{"compound": "VAlO3", "space_group": "P21/m", "system": "(010) surface, 12.2 Å film", "method": "r2SCAN+D3(BJ)-ATM", "remark": "not the ground state", "largest spin moment on one atom [μB]": 1.662}
{"compound": "La₂WO₆", "space_group": "P2₁/c", "system": "point defect Cl_O (site 2 of 3), doped with 4.17% chlorine", "method": "HSE06", "remark": "doubtful: differences from other cells or methods may come from unequal k-meshes, smearings or other settings", "largest spin moment on one atom [μB]": 0.452}
{"compound": "K2Mn3S4", "space_group": "P2/c", "method": "r2SCAN+rVV10", "remark": "not the ground state", "largest spin moment on one atom [μB]": 4.376}
{"compound": "VSn₂NbS₈", "space_group": "P2/m", "method": "HISS", "largest spin moment on one atom [μB]": 1.872}
{"compound": "TiMnIrSn", "space_group": "F4̄3m", "system": "(110)-oriented surface, 4.4 Å thick", "method": "PBEsol+SOC", "remark": "doubtful", "largest spin moment on one atom [μB]": 3.344, "largest orbital moment on one atom, in size [μB]": 0.050}
{"compound": "CdHg2SeTe2", "space_group": "C2", "system": "Ag substituting for Hg (next to 2 Se and 2 Te), 1 in 10", "method": "SCAN0", "largest spin moment on one atom [μB]": 0.226}
{"compound": "GeCu₂O₄", "space_group": "Fddd", "measured": "GeCu2O4 (I41/amd): ordered moment = 0.89 μB (for Cu, 2 K, neutron powder diffraction)", "method": "PBEsol+U", "largest spin moment on one atom [μB]": 0.694}
{"compound": "FrMnBr₃", "space_group": "P6₃/mmc", "system": "(101̄0)-oriented surface, 13.2 Å thick", "method": "PBEsol", "remark": "not the ground state", "largest spin moment on one atom [μB]": 4.450}
{"compound": "Sr₂LaTaO₆", "space_group": "P2₁/c", "system": "point defect V_Sr×, 40-atom host supercell", "method": "r2SCAN", "remark": "doubtful: two programs disagree under PBEsol", "largest spin moment on one atom [μB]": 0.613}
{"compound": "macedonite (lead titanate)", "system": "vanadium atom occupying a Ti lattice site, doped with 25% vanadium", "method": "r2SCAN", "remark": "doubtful: differences from other cells or methods may come from unequal k-meshes, smearings or other settings", "largest spin moment on one atom [μB]": 0.755}
{"compound": "Cs₂KNiF₆", "space_group": "Fm3̄m", "system": "(110)-oriented surface, 6.3 Å thick", "method": "r2SCAN", "largest spin moment on one atom [μB]": 0.876}
{"compound": "MnFeSi", "space_group": "P3m1", "method": "MS1", "remark": "not the ground state", "largest spin moment on one atom [μB]": 2.098}
{"compound": "NiAlS₂", "space_group": "I4̄2d", "system": "(110)-oriented surface, 5.5 Å thick", "method": "HSE06", "largest spin moment on one atom [μB]": 0.976}
{"compound": "MnHfF₆", "space_group": "Fm3̄m", "method": "TASK", "largest spin moment on one atom [μB]": 4.720}
{"compound": "Ca₂OsInO₆", "space_group": "P2₁/c", "method": "r2SCAN+D3(BJ)-ATM", "remark": "not the ground state", "largest spin moment on one atom [μB]": 1.627}
{"compound": "ferberite (FeWO4)", "space_group": "P2/c", "system": "(001) surface, 7.4 Å film", "method": "BEEF-vdW", "largest spin moment on one atom [μB]": 3.597}
{"compound": "half-Heusler ErNiSb", "method": "HSE12", "largest spin moment on one atom [μB]": 3.025}
{"compound": "Rb3IrO4", "space_group": "I4/mmm", "method": "r2SCAN+D3(BJ)-ATM", "largest spin moment on one atom [μB]": 0.783}
{"compound": "CsMgH3", "space_group": "R-3m", "system": "Na substituting for Mg (site 1 of 2), 8.33% Na", "method": "DD-r2SCANH", "largest spin moment on one atom [μB]": 0.042}
{"compound": "Rb₂VSe₅", "space_group": "C2", "method": "GAM", "remark": "not the ground state", "largest spin moment on one atom [μB]": 1.217}
{"compound": "MnZnF₄", "space_group": "P2₁/c", "system": "(010)-oriented surface, 9.6 Å thick", "method": "HSE06", "remark": "not the ground state", "largest spin moment on one atom [μB]": 4.657}
{"compound": "VNbO4", "space_group": "C2/c", "method": "HSE12", "largest spin moment on one atom [μB]": 1.635}
{"compound": "TaIrCo₄", "space_group": "F4̄3m", "system": "point defect V_Ir×, 24-atom host supercell", "method": "HISS", "largest spin moment on one atom [μB]": 2.096}
{"compound": "Cs₂VF₄", "space_group": "I4/mmm", "system": "(100)-oriented surface, 10.6 Å thick", "method": "PBEsol", "remark": "not the ground state", "largest spin moment on one atom [μB]": 2.331}